Computed values

compound & space group & system & method & remark & result & measured \\
\hline
ordered In0.5Ga0.5Sb & P3m1 & uniaxially strained by -1% along [11-20] & PET-OMat-S (machine-learned potential) & - & lowest zone-centre optic mode frequency (negative when imaginary) 31.64 cm^-1 & - \\
cuprite (Cu2O) & - & (111)-plane biaxial strain: +2.4% & DFT (PBEsol) & - & lowest zone-centre optic mode frequency (negative when imaginary) 58.25 cm^-1 & - \\
wurtzite InAs & P63mc & (0001) in-plane biaxial strain of -3%, no out-of-plane cell relaxation & GFN1-xTB (tight binding) & - & lowest zone-centre optic mode frequency (negative when imaginary) -25.54 cm^-1 & - \\
Au2PbSb2 & Cmcm & - & DFT (PBE) & - & lowest zone-centre optic mode frequency (negative when imaginary) -37.76 cm^-1 & - \\
α-LiFeO2-type LiInO2 & - & uniaxially strained by +2% along [001] & DFT (r2SCAN) & - & lowest zone-centre optic mode frequency (negative when imaginary) 120.0 cm^-1 & - \\
Mg4V2O9 & P-3c1 & - & DFT (PBE) & - & lowest zone-centre optic mode frequency (negative when imaginary) 70.88 cm^-1 & - \\
MgSiN2 & P3m1 & (0001)-plane biaxial strain: +1% & DFT (PBE) & - & lowest zone-centre optic mode frequency (negative when imaginary) 211.5 cm^-1; average high-frequency dielectric constant 4.815; directionally averaged long-wavelength refractive index 2.194 & - \\
YSmCuO4 & I4mm & - & MACE-MPA-0 (machine-learned potential) & - & lowest zone-centre optic mode frequency (negative when imaginary) 105.8 cm^-1 & - \\
15R-SiC & R3m & (0001)-plane biaxial strain: +0.5% & DFT (PBEsol) & - & lowest zone-centre optic mode frequency (negative when imaginary) 161.5 cm^-1; average high-frequency dielectric constant 7.207; directionally averaged long-wavelength refractive index 2.685; signed birefringence (nε − nω) 0.043 & SiC (15-layer polytype, R3m): size of the birefringence = 0.0474 (doped, at 584 nm, interference fringes in a prism); unstrained SiC (15R, R3m): electronic permittivity = 6.52 (in the basal plane, 300 K), refractive index = 2.65 (in the basal plane) \\
rock-salt GeC & Fm-3m & (001) in-plane biaxial strain of +3%, no out-of-plane cell relaxation & DFT (LDA) & - & lowest zone-centre optic mode frequency (negative when imaginary) -158.8 cm^-1 & - \\
ordered Zn0.5Hg0.5S & P-4m2 & uniaxially strained by -0.75% along [100] & DFT (PBE) & - & lowest zone-centre optic mode frequency (negative when imaginary) 24.18 cm^-1 & - \\
Na2O & Pn-3m & lattice parameters set to Ag2O values & DFT (PBEsol) & - & lowest zone-centre optic mode frequency (negative when imaginary) -150.6 cm^-1 & - \\
CaN2 & I4/mmm & - & DFT (r2SCAN) & - & lowest zone-centre optic mode frequency (negative when imaginary) 282.4 cm^-1 & - \\
LuScO3 & I4/mcm & lattice parameters set to BiScO3 values & MACE-MPA-0 (machine-learned potential) & - & lowest zone-centre optic mode frequency (negative when imaginary) -259.3 cm^-1 & - \\
ordered W0.5Mo0.5O2 & P-6m2 & - & r²SCAN+rVV10 & - & lowest zone-centre optic mode frequency (negative when imaginary) 30.13 cm^-1 & - \\
TeSe5 & P1 & -3% uniaxial strain along [001], other dimensions held & DFT (PBEsol) & - & lowest zone-centre optic mode frequency (negative when imaginary) 58.75 cm^-1 & - \\
NaYbSe2 & R-3m & - & DFT (PBE) & - & lowest zone-centre optic mode frequency (negative when imaginary) 102.6 cm^-1 & - \\
zinc-blende InP & - & -3% axial strain along [110] at fixed cross-section & GFN1-xTB (tight binding) & - & lowest zone-centre optic mode frequency (negative when imaginary) 348.2 cm^-1 & - \\
Pb2GaSbO6 & P4/mmm & - & PET-MAD-S 1.6 (machine-learned potential) & - & lowest zone-centre optic mode frequency (negative when imaginary) -54.93 cm^-1 & - \\
ScGaAl2O6 & R3 & - & DFT (PBE) & - & lowest zone-centre optic mode frequency (negative when imaginary) 182.1 cm^-1 & - \\
AgCuAu2 & P4/mmm & - & DFT (PBE) & - & lowest zone-centre optic mode frequency (negative when imaginary) 64.05 cm^-1 & - \\
RuTe2 & Pa-3 & (001)-plane biaxial strain: +1% & DFT (PBE) & - & lowest zone-centre optic mode frequency (negative when imaginary) 96.85 cm^-1 & - \\
ordered Zr0.5Ti0.5O2 & Cmmm & (100)-plane biaxial strain: -0.8% & PET-OMAD-S (machine-learned potential) & - & lowest zone-centre optic mode frequency (negative when imaginary) -125.4 cm^-1 & - \\
B2 RuAl & - & (111)-plane biaxial strain: -1.5% & DFT (PBEsol) & - & lowest zone-centre optic mode frequency (negative when imaginary) 312.3 cm^-1 & - \\
MoPt2-type VNi2 & - & uniaxially strained by -2% along [100] & MEAM (force field) & doubtful: it relaxed to a cell whose proportions differ from the given one's by over 8% & lowest zone-centre optic mode frequency (negative when imaginary) 234.9 cm^-1 & - \\
BaB6 & Pm-3m & - & PET-OMat-S (machine-learned potential) & - & lowest zone-centre optic mode frequency (negative when imaginary) 179.0 cm^-1 & - \\
GeSSe & - & nanosheet, +2.4% in-plane uniaxial strain perpendicular to the shortest lattice vector, other dimensions fixed & DFT (LDA) & - & lowest zone-centre optic mode frequency (negative when imaginary) 128.3 cm^-1 & - \\
GeBiSb3Te7 & P3m1 & - & DFT (LDA) & - & lowest zone-centre optic mode frequency (negative when imaginary) 19.96 cm^-1 & - \\
Mo2SSe2Te & P3m1 & at 4 GPa & PET-OMAD-S+D3(BJ) (machine-learned potential) & - & lowest zone-centre optic mode frequency (negative when imaginary) 44.09 cm^-1 & - \\
ThO2 & I41/amd & - & DFT (PBEsol) & - & lowest zone-centre optic mode frequency (negative when imaginary) 97.50 cm^-1; average high-frequency dielectric constant 3.868; directionally averaged long-wavelength refractive index 1.967; signed birefringence (nε − nω) 0.067 & ThO2 (Fm-3m): electronic permittivity = 4.3 (square of refractive index above lattice frequencies); ThO2 (thorianite, Fm-3m): refractive index = 2.2 (at 589 nm) \\
Ca4AlGa3Si4H4 & P3m1 & - & MACE-MPA-0 (machine-learned potential) & - & lowest zone-centre optic mode frequency (negative when imaginary) 84.63 cm^-1 & - \\
CuGe3Se3Te & P4/mmm & - & MACE-MPA-0 (machine-learned potential) & - & lowest zone-centre optic mode frequency (negative when imaginary) -79.34 cm^-1 & - \\